DFT results

Q: What does DFT-r2SCAN give for the Mn-Cu-Zn-In compound MnCu₄ZnIn₂ in P4/mmm, no. 123?
A: The near-Fermi-level density of states (DOS, window half-width ≈ 0.4 eV) is 0.305 states/eV per atom, the spin polarisation in the vicinity of the Fermi level is -21.96 % and the largest local magnetic moment (spin contribution) is 3.892 μ_B.

Q: What does SevenNet-0 (machine-learned potential) give for Ca2Pb4Te3Se3 in Pmmn (2 + 2 superlattice)?
A: The G_H is 20.39 GPa, the E_Hill is 52.31 GPa, the Poisson's ratio (Voigt–Reuss–Hill average) is 0.282, the longitudinal wave speed c_L in a polycrystal is 3.183 km/s, the transverse acoustic velocity v_T in polycrystalline form is 1.753 km/s and the Debye characteristic temperature from elastic data is 183.4 K.

Task: estimate the DFT-r2SCAN result for ScTlCu₂O₄ (scandium thallium copper oxide) in P6̄m2, no. 187 (2:2 superlattice).
Answer: volumetric mass density 6.540 g cm⁻³, average distance from each atom to its closest neighbor 1.919 Å, cell length a 3.331 Å, length of lattice vector c 23.27 Å, mean interatomic distance between scandium and its 6 nearest neighbouring atoms 2.156 Å and mean interatomic distance between thallium and its 6 nearest neighbouring atoms 2.267 Å

Q: What does DFT-r2SCAN give for the Cu-Ni-Sn compound Cu₃Ni₃Sn₂ in P6̄m2, no. 187 (1:1 superlattice)?
A: The reflectance at 589 nm is 52.96 %, the RI at 589 nm is 2.526, the RI at 193 nm is 1.516 and the extinction coefficient at 193 nm is 2.115.

Task: estimate the DFT-HSE06 result for the La-Co compound LaCo in P6₃/mmc, no. 194 (remark: doubtful).
Answer: net magnetization 0.27 μB per atom

Q: What does PET-MAD-S 1.6 (machine-learned potential) give for the Sr-Ag-Bi compound SrAgBi in P6₃mc, no. 186?
A: The volume is 30.1 Å³ per atom.
Experiment gives SrAgBi (P63/mmc) a volume of 29.10 Å³/atom (diffraction).

Q: What does HSE06+D3 give for a two-dimensional crystal of GaTeSiAs (bilayer, one layer rotated by 180°, Te directly above As)?
A: The calculated direct gap E_g,dir is 1.482 eV and the binding energy per unit area between the two layers is 0.141 J m-2.

Q: What does DFT-HSE06 give for Pt2Mo-type Ni₂Mo?
A: The Debye characteristic temperature from elastic data is 483.7 K.

Q: What does DFT-r2SCAN give for the Cu-Ag-Cd compound CuAgCd₁₀ in P4/mmm, no. 123 (1:1 superlattice)?
A: The volume is 20.3 Å³ per atom.

Q: What does rVV10 give for CdZnC₂N₄ in R3̄m, no. 166 (1:1 superlattice)?
A: The stiffness matrix element C44 is 9.89 GPa, the Poisson's ratio (Voigt–Reuss–Hill average) is 0.399, the longitudinal wave speed c_L in a polycrystal is 5.432 km/s, the transverse acoustic velocity v_T in polycrystalline form is 2.227 km/s and the Debye characteristic temperature from elastic data is 325.1 K.

Q: What does DFT-PBEsol give for the V-Mo-Sn compound V₃Mo₃Sn₂ in R3̄, no. 148 (2:2 superlattice)?
A: The near-Fermi-level density of states (DOS, window half-width ≈ 0.4 eV) is 0.590 states/eV per atom, the G_H is 98.62 GPa, the E_Hill is 255.6 GPa, the Poisson's ratio (Voigt–Reuss–Hill average) is 0.296, the longitudinal wave speed c_L in a polycrystal is 6.105 km/s and the transverse acoustic velocity v_T in polycrystalline form is 3.287 km/s.

Task: estimate the MACE-MPA-0 (machine-learned potential) result for BaSrO4 in C2/m (1 + 1 superlattice).
Answer: bulk modulus 81 GPa

Q: What does DFT-PBEsol give for BiGd₄SbO₄ in P4/mmm, no. 123 (1:1 superlattice)?
A: The volume is 19.9 Å³ per atom.

Q: What does DFT-r2SCAN give for Ba3SrCa4Sn2Si2 in P1 (2 + 2 superlattice)?
A: The volume is 34.9 Å³ per atom.

Task: estimate the DFT-PBEsol result for L12 Pt₃Fe in Pm3̄m, no. 221 (remark: not the ground state).
Answer: volumetric mass density 18.57 g cm⁻³, average distance from each atom to its closest neighbor 2.727 Å, cell length a 3.856 Å and mean interatomic distance between iron and its 12 nearest neighbouring atoms 2.727 Å
As measured, it has a density of 18.41 g/cm³ (isoferroplatinum, calculated from X-ray cell) and a = 3.866 Å (isoferroplatinum).

Q: What does DFT-r2SCAN give for the Ta-W-Ru compound Ta₄WRu₃ in P4/mmm, no. 123?
A: The enthalpy of formation is -0.33 eV per atom.